AuIn<sub>2</sub> (R3m, no. 160) by PW91 => DOS near E<sub>F</sub> (about ±0.2 eV) 0.437 states/eV per atom, average band velocity magnitude at E<sub>F</sub> 10.59 10⁵ m/s
Cd2TeS (P4/mmm) by GGA-PBE => DOS near E<sub>F</sub> (about ±0.2 eV) 0.221 states/eV per atom, average band velocity magnitude at E<sub>F</sub> 5.042 10⁵ m/s
TiBiO<sub>3</sub> (Pm-3m, no. 221) by LAK => DOS near E<sub>F</sub> (about ±0.2 eV) 0.513 states/eV per atom
SnTiTe<sub>4</sub> (P-3m1, no. 164), at 1.5 GPa by rev-vdW-DF2 => DOS near E<sub>F</sub> (about ±0.2 eV) 0.551 states/eV per atom
full-Heusler CrRu<sub>2</sub>Al by GGA-PBEsol (remark: not the ground state) => DOS near E<sub>F</sub> (about ±0.2 eV) 0.797 states/eV per atom, average band velocity magnitude at E<sub>F</sub> 1.864 10⁵ m/s, electron spin polarization in an energy window around E<sub>F</sub> 84.71 %, maximum site-projected spin moment 1.194 Bohr magnetons
TiTaAl<sub>2</sub> (Pmmm, no. 47), at 3 GPa by WC => DOS near E<sub>F</sub> (about ±0.2 eV) 0.636 states/eV per atom
Ba<sub>3</sub>Al<sub>2</sub>Si<sub>2</sub> (Immm, no. 71), biaxial ε<sub>∥</sub> = +3%, (010) plane by r²SCAN => DOS near E<sub>F</sub> (about ±0.2 eV) 0.402 states/eV per atom
Cs (Im-3m) by r²SCAN => DOS near E<sub>F</sub> (about ±0.2 eV) 1.169 states/eV per atom, average band velocity magnitude at E<sub>F</sub> 6.164 10⁵ m/s, Hill shear modulus 0.66 GPa, Young's modulus (Voigt–Reuss–Hill average) 1.76 GPa, elastic constant C<sub>11</sub> 2.17 GPa, elastic constant C<sub>12</sub> 1.68 GPa; vs expt.: shear modulus = 0.65 GPa (bcc, 298 K), Young's modulus = 1.69 GPa (bcc), C11 = 2.47 GPa (bcc), C12 = 2.08 GPa (0 K)
IrPdCo<sub>2</sub>Ge<sub>4</sub> (Pm, no. 6) by RPBE (remark: doubtful) => DOS near E<sub>F</sub> (about ±0.2 eV) 0.453 states/eV per atom
GeScGaTe4 (I-4m2), on the lattice of GeScSbTe4 by GGA-PBE => DOS near E<sub>F</sub> (about ±0.2 eV) 0.639 states/eV per atom
Ru<sub>5</sub>Pt<sub>3</sub> (P-6m2, no. 187), biaxial ε<sub>∥</sub> = -1%, (0001) plane by vdW-DF-C09 => DOS near E<sub>F</sub> (about ±0.2 eV) 1.091 states/eV per atom
Ti2TaHfSi4 (Pmmm), +2% biaxial strain in the (001) plane, other dimensions held by GGA-PBEsol => DOS near E<sub>F</sub> (about ±0.2 eV) 0.577 states/eV per atom, strain energy 10.67 meV/atom, average in-plane normal stress (+ tensile, − compressive) 5.470 GPa
AuCdGe<sub>8</sub> (Cmmm, no. 65) by GGA-PBE (remark: doubtful) => DOS near E<sub>F</sub> (about ±0.2 eV) 0.380 states/eV per atom
V<sub>3</sub>Al (Pm-3n, no. 223), NM calculation by r2SCAN+rVV10 => DOS near E<sub>F</sub> (about ±0.2 eV) 1.822 states/eV per atom
RuCoCuAl3 (Amm2), +2.4% uniaxial strain along [100] by GGA-PBE => DOS near E<sub>F</sub> (about ±0.2 eV) 0.455 states/eV per atom, electron spin polarization in an energy window around E<sub>F</sub> -13.90 %, maximum site-projected spin moment 0.511 Bohr magnetons, strain energy 3.113 meV/atom, axial stress under uniaxial loading (tensile positive) 3.356 GPa
YbGeP<sub>2</sub> (P3m1, no. 156), at 4 GPa by GGA-PBEsol (remark: doubtful) => DOS near E<sub>F</sub> (about ±0.2 eV) 0.589 states/eV per atom, average band velocity magnitude at E<sub>F</sub> 3.866 10⁵ m/s
Pt4GeSi3 (Pm), -2% uniaxial strain along [100] by GGA-PBEsol => DOS near E<sub>F</sub> (about ±0.2 eV) 0.239 states/eV per atom, strain energy 3.798 meV/atom, axial stress under uniaxial loading (tensile positive) -3.878 GPa
NiAs-type CrSe, strained +1.8% in shear between [1-100] and [0001] by GGA-PBEsol (remark: not the ground state) => DOS near E<sub>F</sub> (about ±0.2 eV) 0.488 states/eV per atom, electron spin polarization in an energy window around E<sub>F</sub> 42.76 %, maximum site-projected spin moment 3.904 Bohr magnetons; vs expt.: unstrained CrSe (P63/mmc): ordered moment = 2.9 μB (powder, for Cr, in the basal plane, neutron diffraction)
HgS (P3<sub>1</sub>21, no. 152), at 1 GPa by LAK => DOS near E<sub>F</sub> (about ±0.2 eV) 0.237 states/eV per atom
ZnPbSe2 (P4mm), at 2 GPa by GGA-PBE => DOS near E<sub>F</sub> (about ±0.2 eV) 0.225 states/eV per atom, average band velocity magnitude at E<sub>F</sub> 5.610 10⁵ m/s
Cu<sub>2</sub>NiSn (F-43m, no. 216), at 5 GPa by GGA-PBEsol => DOS near E<sub>F</sub> (about ±0.2 eV) 0.378 states/eV per atom, average band velocity magnitude at E<sub>F</sub> 8.542 10⁵ m/s
Mg<sub>2</sub>SbBr (R-3m, no. 166) by GGA-PBEsol => DOS near E<sub>F</sub> (about ±0.2 eV) 0.053 states/eV per atom
Pd2NiSi6 (Immm) by r²SCAN => DOS near E<sub>F</sub> (about ±0.2 eV) 0.262 states/eV per atom
Ir<sub>2</sub>GeSi (P4/mmm, no. 123) by SCAN => DOS near E<sub>F</sub> (about ±0.2 eV) 0.432 states/eV per atom, average band velocity magnitude at E<sub>F</sub> 6.563 10⁵ m/s